First-principles data

Formula  Space group  experiment  Functional  Remark  Result
Be2Ta  P6/mmm  -  PET-MAD-S 1.6 (machine-learned potential)  -  mean atomic volume 11.2 Å³/atom
SnI2  P3m1  SnI2 (C2/m): optical gap = 2.57 eV (the direct exciton band, at 13 K, by polarised reflectivity, on a single crystal)  evGW0@r²SCAN  -  theoretical energy gap 2.81 eV
VAu  P4/nmm  -  v2-sregTM  -  theoretical energy gap 0.00 eV
P4Se3O4  Amm2  -  r²SCAN+D3(BJ)  doubtful: it includes the strain energy of another functional's geometry  formation enthalpy -0.58 eV atom⁻¹
Cs2MgPbSeS3  Cm  -  SevenNet-l3i5 (machine-learned potential)  -  transverse sound velocity v_t of the polycrystalline aggregate 1.190 km/s; Θ_D (elastic) 123.2 K
Ba3Y  P-6m2  -  HSE06  -  theoretical energy gap 0.00 eV
CaLaPdAu  Amm2  -  HSEsol  -  theoretical energy gap 0.00 eV
Ti2AgAl3  R-3m  -  PBEsol+SOC  -  net spin moment 0.14 Bohr magnetons per atom